We ran r²SCAN on TiSiC2 (P63mc) (remark: doubtful: it includes the strain energy of another functional's geometry) and found that its energy relative to the P3m1 order with 25% unlike pairs is 52.37 meV/atom.
We ran HSE on a 2D sheet of ScSbSe2Te and found that its calculated band gap is 1.12 eV.
We ran GGA-PBEsol on GeSi3 (Pmn21) (ε_biax = -1.5% in the (010) plane) and found that its energy relative to the unstrained cell is 5.897 meV/atom and its mean in-plane stress, positive in tension is -3.043 GPa.
We ran CHGNet 0.3.0 (machine-learned potential) on 4H-silicon carbide (+0.8% [1-100] uniaxial strain) and found that its volume is 10.5 Å³ per atom. In experiments on unstrained SiC (R3m), the volume is 10.33 Å³/atom (diffraction).
When cubic Ti2MnO4 (+1.5% [110] uniaxial strain) is calculated with GGA-PBEsol, the density of states within about 0.4 eV of the Fermi level is 0.535 states/eV per atom, the spin polarisation near the Fermi level is -31.88 %, the largest spin moment on one atom is 3.602 μB, the energy relative to the unstrained cell is 1.090 meV/atom and the uniaxial stress, positive in tension is 2.199 GPa.
When Mo3WS3Te5 (Pm) (ε_biax = +0.8% in the (001) plane) is calculated with rev-vdW-DF2, the hole mass (harmonic mean over directions) is 1.670 m_e, the energy relative to the unstrained cell is 1.505 meV/atom and the mean in-plane stress, positive in tension is 1.400 GPa.
We ran rev-vdW-DF2 on NbMnSe4 (P-6m2) and found that its formation energy is -0.60 eV per atom.
When PtPd3Si4 (R3) is calculated with r²SCAN+rVV10, the density of states within about 0.2 eV of the Fermi level is 0.320 states/eV per atom.
We ran PBE+U on Fe2Na2KF7 (I4/mmm) and found that its net magnetic moment is 0.00 μB per atom.
When Al2BiLaO6 (R32) is calculated with MACE-MPA-0 (machine-learned potential), the volume is 11.2 Å³ per atom.
We ran GGA-PBE on HfZrCN (Pmn21) and found that its density is 9.888 g/cm³ and its mean distance to the nearest neighbour is 2.296 Å.
We ran PET-OMat-S (machine-learned potential) on Ti7CN6 (R-3m) (-2.4% [0001] uniaxial strain) and found that its volume is 9.6 Å³ per atom.
We ran MACE-MPA-0 (machine-learned potential) on Hf3NbO8 (P2/m) (+3% [010] uniaxial strain, lateral dimensions fixed) and found that its energy relative to the unstrained cell is 13.40 meV/atom and its uniaxial stress, positive in tension is 11.04 GPa.
When Ga3Au (P63/mmc) is calculated with GGA-PBEsol (remark: doubtful), the density of states within about 0.2 eV of the Fermi level is 0.334 states/eV per atom.
When TiHfSr2O6 (P4/mmm) (ε_biax = +3% in the (110) plane) is calculated with GGA-PBEsol, the volume is 13.4 Å³ per atom.
When Fe3Y (R-3m) (under biaxial strain of +2% in the (0001) plane, other dimensions fixed) is calculated with PET-OMat-S (machine-learned potential), the energy relative to the unstrained cell is 7.335 meV/atom and the mean in-plane stress, positive in tension is 3.819 GPa.
We ran GGA-PBEsol on TaTiPb2O6 (P4/mmm) (+1.6% [110] uniaxial strain) and found that its calculated band gap is 0.00 eV.
When ZnMnS2 (Cm) (ε_biax = +1.5% in the (010) plane) is calculated with GGA-PBEsol, the largest spin moment on one atom is 4.018 μB, the energy relative to the unstrained cell is 2.982 meV/atom and the mean in-plane stress, positive in tension is 1.724 GPa.
When VTiO4 (P21/m) (ε_biax = -3% in the (100) plane) is calculated with GGA-PBE (remark: doubtful: the gap is so narrow that the bands may be inverted), the hole mass (harmonic mean over directions) is 4.367 m_e.
We ran GGA-PBE on zirconium germanate (ZrGeO4) (Pmn21) and found that its mean electron effective mass is 0.38 electron masses.
We ran PET-OMat-S (machine-learned potential) on AlGaCu3Ce (P2/m) and found that its lowest optical phonon at the zone centre (negative if imaginary) is 81.57 cm⁻¹.
We ran Stillinger-Weber (force field) on HgZnSeTe (P3m1) and found that its lowest optical phonon at the zone centre (negative if imaginary) is 57.66 cm⁻¹.
When Ru2WTa (Pmmm) (at 5 GPa) is calculated with AM05, the density of states within about 0.2 eV of the Fermi level is 1.031 states/eV per atom and the mean Fermi velocity is 4.339 10⁵ m/s.
We ran PET-OMat-S (machine-learned potential) on AlInCu2O4 (C2/m) (ε_biax = -1% in the (010) plane) and found that its energy relative to the unstrained cell is 2.580 meV/atom and its mean in-plane stress, positive in tension is -3.384 GPa.
When Pb8CdAu (C222) is calculated with AM05, the density of states at the Fermi level is 0.447 states/eV per atom.
When zinc oxide (ZnO) (P63/mmc) is calculated with r²SCAN (remark: doubtful: it includes the strain energy of another functional's geometry), the energy relative to the wurtzite structure is 290.5 meV/atom.
We ran LAK on NbTaRb2O6 (Pmm2) and found that its mean electron effective mass is 0.59 electron masses.
We ran GGA-PBEsol on monoclinic nickel diphosphide (ε_biax = -1.6% in the (100) plane) and found that its mean electron effective mass is 0.11 electron masses.
When CaH12O6Br2 (P321) (-0.5% [0001] uniaxial strain) is calculated with GGA-PBEsol, the energy relative to the unstrained cell is 0.064 meV/atom and the uniaxial stress, positive in tension is -0.146 GPa.
When TiBaO2S (Pmm2) is calculated with GGA-PBEsol (remark: doubtful), the mean electron effective mass is 0.49 electron masses.
When VCoB3 (Cmcm) is calculated with GGA-PBE, the largest spin moment on one atom is 0.000 μB.
We ran PET-MAD-S 1.6 (machine-learned potential) on InPd5As (P4/mmm) (under biaxial strain of +3% in the (001) plane, other dimensions fixed) and found that its energy relative to the unstrained cell is 25.51 meV/atom and its mean in-plane stress, positive in tension is 7.758 GPa.